First-principles data

W-Pd-Pt compound WPdPt (No. 63), +3.6% biaxial strain in the (100) plane, other dimensions held
functional: DFT (r2SCAN)
density of electronic states g(E) within roughly 0.2 eV on either side of the Fermi level: 0.625 states/eV per atom
strain energy per atom: 74.34 meV per atom
average in-plane normal stress (+ tensile, − compressive): 19.99 GPa

D03 Fe3Ga
functional: DFT (r2SCAN)
density of electronic states g(E) within roughly 0.2 eV on either side of the Fermi level: 0.947 states/eV per atom
average v_F: 2.910 10⁵ m/s
spin polarisation near the Fermi level: -65.47 %
largest local magnetic moment (spin contribution): 2.719 μ_B
experimental value: ordered moment = 2.5 μB (for Fe)

TiSi2-type Ge2Ti, -1.5% uniaxial strain along [001]
functional: DFT (LDA)
density of electronic states g(E) within roughly 0.2 eV on either side of the Fermi level: 0.356 states/eV per atom
strain energy per atom: 3.106 meV per atom
σ_uniaxial (tensile > 0): -4.886 GPa

Ni-Zn compound NiZn8 (No. 139), on the lattice of NiAg8
functional: SOGGA
density of electronic states g(E) within roughly 0.2 eV on either side of the Fermi level: 0.413 states/eV per atom

yttrium cobalt silicide YCo2Si2 (No. 139)
functional: hybrid DFT (HSE06)
density of electronic states g(E) within roughly 0.2 eV on either side of the Fermi level: 0.228 states/eV per atom

Nb2RuAl3 (R-3m)
functional: LAK
density of electronic states g(E) within roughly 0.2 eV on either side of the Fermi level: 0.754 states/eV per atom

zirconium oxide Zr2O (No. 58)
functional: DFT (r2SCAN)
density of electronic states g(E) within roughly 0.2 eV on either side of the Fermi level: 0.403 states/eV per atom
intraband plasma frequency ω_p (isotropic average): 3.168 eV
product of resistivity and electron mean free path, averaged over directions: 20.64 10⁻¹⁶ Ω m²

tungsten titanium nitride WTiN (No. 10)
functional: rVV10
density of electronic states g(E) within roughly 0.2 eV on either side of the Fermi level: 0.602 states/eV per atom

zirconium titanium silicide ZrTi3Si4 (No. 8), +1% uniaxial strain along [100]
functional: WC
density of electronic states g(E) within roughly 0.2 eV on either side of the Fermi level: 0.375 states/eV per atom
strain energy per atom: 0.761 meV per atom
σ_uniaxial (tensile > 0): 1.588 GPa

Sc-Al-Sn compound Sc6AlSn (No. 123)
functional: DFT-PBEsol
density of electronic states g(E) within roughly 0.2 eV on either side of the Fermi level: 1.665 states/eV per atom
Hill-averaged shear modulus G_H: 39.38 GPa
Young's modulus (Voigt–Reuss–Hill average): 99.18 GPa
c11: 106.0 GPa
c12: 50.24 GPa
c13: 50.40 GPa

Zr-Pd-In compound ZrPdIn5 (No. 123)
functional: mBEEF
density of electronic states g(E) within roughly 0.2 eV on either side of the Fermi level: 0.409 states/eV per atom

La-Lu-Ni compound La2LuNi2 (No. 65)
functional: r2SCAN+rVV10
density of electronic states g(E) within roughly 0.2 eV on either side of the Fermi level: 0.733 states/eV per atom